| Compound | Space group | Case | Theory | Remark | Result | observed |
|---|---|---|---|---|---|---|
| silicon(IV) selenide (SiSe2) | I-42d | - | PET-OMAD-S (machine-learned potential) | - | elastic constant C44 25.22 GPa; Poisson's ratio (Hill average) 0.209; longitudinal speed of sound in a polycrystal 3.172 km/s; transverse speed of sound in a polycrystal 1.923 km/s; elastic Debye temperature 215.3 K | - |
| lanthanum yttriate (LaYO3) | P63/mmc | - | HSE06+BSE | - | refractive index at 589 nm with excitons 2.062 | - |
| BaSe2S | P-421m | - | GGA-PBEsol | - | mean electron effective mass 0.40 electron masses | - |
| potassium hafnium zirconium telluride (K3HfZr2Te6) | Cm | - | MACE-MPA-0 (machine-learned potential) | - | bulk modulus 32 GPa | - |
| orthorhombic Sb2Se3 | Pnma | -1% uniaxial strain along [001] | HSE06+D3 | - | lowest optical phonon at the zone centre (negative if imaginary) 14.30 cm⁻¹ | - |
| Ga | R-3m | - | BEEF-vdW | - | volume 23.6 Å³ per atom | Ga (Cmcm): volume = 18.63 Å³/atom (220 K, diffraction) |
| niobium tin selenide (NbSnSe2) | P-6m2 | - | r²SCAN | - | density of states within about 0.4 eV of the Fermi level 0.423 states/eV per atom; highest zone-centre vibration of the computed cell 321.9 cm⁻¹ | - |
| bismuth tin selenide (Bi2SnSe5) | P1 | - | optB88-vdW | doubtful: it includes the strain energy of another functional's geometry | formation energy -0.21 eV per atom | - |
| zinc cadmium telluride (ZnCd2Te3) | Cmc21 | - | PET-MAD-S 1.6+D3(BJ) (machine-learned potential) | - | bulk modulus 43 GPa | - |
| palladium indium fluoride (Pd2InF8) | C2/m | +0.5% axial strain in the [010] direction | GGA-PBEsol | - | density of states within about 0.4 eV of the Fermi level 0.268 states/eV per atom; energy relative to the unstrained cell 0.058 meV/atom; uniaxial stress, positive in tension 0.571 GPa | - |
| intermetallic Ti2NiAl8 | P4/mmm | at the lattice parameters of Zr2NiAl8 | LDA | - | density of states within about 0.4 eV of the Fermi level 0.513 states/eV per atom | - |
| antifluorite dilithium sulfide | - | - | GGA-PBEsol | - | volume 15.1 Å³ per atom | volume = 15.62 Å³/atom (diffraction) |
| CaPdNiP2 | I-4m2 | +3.6% uniaxial strain along [001] | PET-OMat-S (machine-learned potential) | without LO-TO splitting | highest zone-center phonon frequency 343 cm⁻¹ | - |
| titanium tantalum niobium carbide (Ti2TaNbC4) | P2/m | - | HSE06 | - | volume 10.5 Å³ per atom | - |
| calcium barium selenide (CaBaSe2) | R-3m | - | MGGAC | - | calculated band gap 2.70 eV | - |
| magnesium mercury sulfide (MgHg3S4) | P-43m | - | LDA | - | bulk modulus 65 GPa | - |
| aluminum rhodium fluoride (AlRhF6) | R-3 | - | HSE06 | - | volume 11.6 Å³ per atom | - |
| K4H4TeS3 | P1 | - | GGA-PBEsol | - | bulk modulus 17 GPa | - |
| perovskite gadolinium scandium oxide | - | -3% axial strain along [001] at fixed cross-section | MACE-MPA-0 (machine-learned potential) | - | lowest optical phonon at the zone centre (negative if imaginary) 81.83 cm⁻¹ | - |
| barium rhodium silicide (BaRhSi3) | I4mm | - | r²SCAN | - | resistivity at 300 K 28.1 μΩ cm | - |
| RaMgPH | P3m1 | +1% biaxial strain in the (0001) plane, other dimensions held | rVV10+SOC | - | calculated band gap 1.92 eV | - |
| magnesium yttrium fluoride (MgY2F8) | C2/m | +1.5% axial strain in the [010] direction | LDA | - | calculated smallest direct gap 7.153 eV | - |
| Pb3GeSn2S2Se4 | Amm2 | - | SevenNet-0 (machine-learned potential) | - | highest zone-centre vibration of the computed cell 210.5 cm⁻¹ | - |
| ScSb2O4Cl | P4/mmm | - | GGA-PBEsol | - | elastic constant C13 37.90 GPa; elastic constant C33 105.5 GPa; elastic constant C44 33.87 GPa; Poisson's ratio (Hill average) 0.263; longitudinal speed of sound in a polycrystal 5.372 km/s; transverse speed of sound in a polycrystal 3.048 km/s | - |
| platinic oxide (PtO2) | P63mc | +2% (0001) biaxial strain, out-of-plane dimension fixed | HSE06+D3(BJ) | - | calculated band gap 2.76 eV | PtO2 (P-3m1): band gap = 1.3 eV (film, optical) |
| LuGeBi | Cmcm | - | r2SCAN-L | - | calculated band gap 0.00 eV | - |
| lithium monoboride (LiB) | P63/mmc | at the lattice parameters of IrB | PBEsol+SOC | without LO-TO splitting | highest zone-center phonon frequency 595 cm⁻¹ | - |
| Ba2TlInBr5Cl | P1 | - | LDA | - | calculated smallest direct gap 3.418 eV | - |
| BaZrAs2O8 | P-3 | - | HSE06 | - | density 4.322 g/cm³; mean distance to the nearest neighbour 1.819 Å; lattice constant a 5.425 Å; mean distance from the Zr site to its 6 nearest neighbours 2.066 Å | - |
| BaPdN | P42/mmc | - | HSE06 | - | calculated band gap 0.00 eV | - |
| Se4I4Br3Cl | P1 | - | r2SCAN+D3(BJ) | - | hole mass (harmonic mean over directions) 0.862 m_e; highest zone-centre vibration of the computed cell 272.1 cm⁻¹; energy of mixing from SeICl and SeIBr in the P1 structure 1.8 meV/atom | - |
| strontium indium nitride (SrInN) | P4/nmm | - | HSE06 | - | volume 20.8 Å³ per atom | - |